DFT results

At the vdW-DF-cx level, a neutral vacancy on the Hf sublattice (site 2 of 2) in Hf₃Rh₂CuGaAl₂ [Cm, No. 8] (supercell of 27 atoms) shows an average DOS within approximately ±0.4 eV of the Fermi level of 0.491 states/eV per atom.

According to SevenNet-0 (machine-learned potential), a neutral vacancy on the Te sublattice in KAcSeTe [R3m, No. 160] (28-atom simulation cell, with respect to the elemental phases) has a defect formation enthalpy ΔHf of 2.36 eV.

At the PBEsol+SOC level, CoCNO₂H₅Cl₂ [C2/c, No. 15] shows a highest spin moment of any atom of 2.519 μ_B and a max. abs. orbital moment on a single atom of 0.358 μ_B.

According to HSE06, the (101̄0) face of titanium indium oxide (Ti₆In₂O) [P3̄m1, No. 164] (15.2-Å-thick slab) has an average DOS within approximately ±0.2 eV of the Fermi level of 0.613 states/eV per atom.

According to HISS, a Ni dopant on a Pt site in Zr₃Pt₂AuAl₃ intermetallic [P31m, No. 157] (substitution level 1/6) has an average DOS within approximately ±0.4 eV of the Fermi level of 0.366 states/eV per atom.

At the rigid-ion Morse (force field) level, monocalcium aluminate [P2₁/m, No. 11] shows an average volume per atom of 10.2 Å³ per atom. In experiments on CaAl2O4 (P21/c), the volume is 12.76 Å³/atom (diffraction).

According to PBEsol, BaPb₂F₅I(100) surface [P4/nmm, No. 129] (6.0-Å-thick slab) has a surface formation energy of 0.45 J/m².

According to PBEsol, FeCu₂Al₄ intermetallic [R3̄m, No. 166] has an average DOS within approximately ±0.2 eV of the Fermi level of 0.352 states/eV per atom.

According to HSE06, the (100) surface of LaZr2Ga2 [I4/mmm] (8.5 Å film) has an average DOS within approximately ±0.2 eV of the Fermi level of 1.113 states/eV per atom.

At the HSE06+D3(BJ) level, a freestanding sheet of PtTeSe₄ [P1̄, No. 2] (2L) shows an E_vac − E_CBM of 4.62 eV.

According to GAM, the (110) surface of Nb2VMo [Fm-3m] (6.7 Å film) has an average DOS within approximately ±0.2 eV of the Fermi level of 1.343 states/eV per atom.

According to SCAN+rVV10, a N dopant on a Ge site in GeSi₅ [Pmn2₁, No. 31] (substitution level 1/4) (remark: doubtful: it includes the strain energy of another functional's geometry) has an energy of substitution of 1.12 eV.

According to HSE06, the (010) surface of GaAl2P2Sb [Cm] (8.0 Å film) has an E_vac − E_VBM of 5.79 eV.

At the HISS level, neutral antisite Nb on the In sublattice in NbV₄In intermetallic [F4̄3m, No. 216] (supercell of 24 atoms) shows an average DOS within approximately ±0.4 eV of the Fermi level of 0.773 states/eV per atom.

According to PBEsol, a neutral vacancy on the Ti sublattice (site 1 of 2) in hafnium titanium niobium nitride (HfTi₂NbN₄) [P4mm, No. 99] (32-atom simulation cell, with respect to the elemental phases) (remark: doubtful) has a defect formation enthalpy ΔHf of 3.12 eV.

According to r²SCAN+D3(BJ), AtCl₃ [Cmc2₁, No. 36] (remark: doubtful: it relaxed to a cell whose proportions differ from the given one's by over 8%) has an enthalpy of formation of -0.56 eV per atom.

According to LDA, InAl₂P₂Sb(112̄0) surface [P3m1, No. 156] (6.1-Å-thick slab) (remark: doubtful: it includes the strain energy of another functional's geometry) has a surface formation energy of 0.69 J/m².

According to HSEsol, a freestanding sheet of magnesium iodide [P3m1, No. 156] (4L) has a theoretical bandgap of 4.43 eV.

According to HSE06, the (10-10) surface of TeO3 [R-3c] (4.3 Å film) (remark: doubtful: the cells may differ in a second way, such as a distortion that only some of them made, so their differences needn't come from the stated change) has a ⟨dNN⟩ of 1.854 Å.

According to HSE06, the (112̄0) face of Co₂PtNiCu₄ intermetallic [P3m1, No. 156] (3.8-Å-thick slab) (remark: doubtful: it includes the strain energy of another functional's geometry) has a surface formation energy of 1.60 J/m².

At the mBEEF level, CuBiSF₂ [Cmcm, No. 63] shows an average volume per atom of 18.6 Å³ per atom.

At the rev-vdW-DF2 level, a thin (110)-oriented layer of Ir₂Co intermetallic (parent-cubic {100} orientation, thickness of about 9 Å, with replacement of the outermost cobalt by rhodium) shows a theoretical bandgap of 0.00 eV.

According to EAM (force field), WAl₃ intermetallic [Fmmm, No. 69] has an average volume per atom of 16.8 Å³ per atom.

At the r²SCAN+rVV10 level, the (100) face of cadmium mercury sulfide (CdHg₂S₃) [Imm2, No. 44] (12.4-Å-thick slab) shows an E_vac − E_CBM of 4.92 eV.

According to LDA, the (110) face of ZrTiCoPd intermetallic [P4mm, No. 99] (6.3-Å-thick slab) has a workfunction of 3.64 eV.

At the MS2 level, a neutral Rh vacancy in YbRh2Si2 [I4/mmm] (25-atom cell) (remark: doubtful) shows an average DOS within approximately ±0.4 eV of the Fermi level of 0.386 states/eV per atom.

At the LDA (VWN) level, a thin (0001)-oriented layer of lithium (roughly 15 Å in thickness, outermost Li sites occupied by Ag) shows an average DOS within approximately ±0.2 eV of the Fermi level of 0.383 states/eV per atom.

At the r2SCAN level, niobium tungsten boride (NbWB) [Cmcm, No. 63] shows a theoretical bandgap of 0.00 eV.

At the LDA level, a neutral W-on-Te antisite in WMo2S5Te [P3m1] (36-atom cell, from the pure elements) (remark: doubtful: it includes the strain energy of another functional's geometry) shows a defect formation enthalpy ΔHf of 4.76 eV.

According to r2SCAN, the (112̄0) face of Rh₃Co₄ intermetallic [R3̄m, No. 166] (3.9-Å-thick slab) has a ⟨dNN⟩ of 2.400 Å, a slab thickness between the outermost nuclei of 2.601 Å and a minimum nearest-neighbour distance of 2.210 Å.

According to N12, a Ta dopant on a Nb site (site 1 of 2) in niobium trisulfide-I (substitution level 1/8) (remark: doubtful: it includes the strain energy of another functional's geometry) has an energy of substitution of 0.24 eV.

At the PBEsol level, NbW₈ intermetallic [I4/mmm, No. 139] shows an average volume per atom of 15.9 Å³ per atom.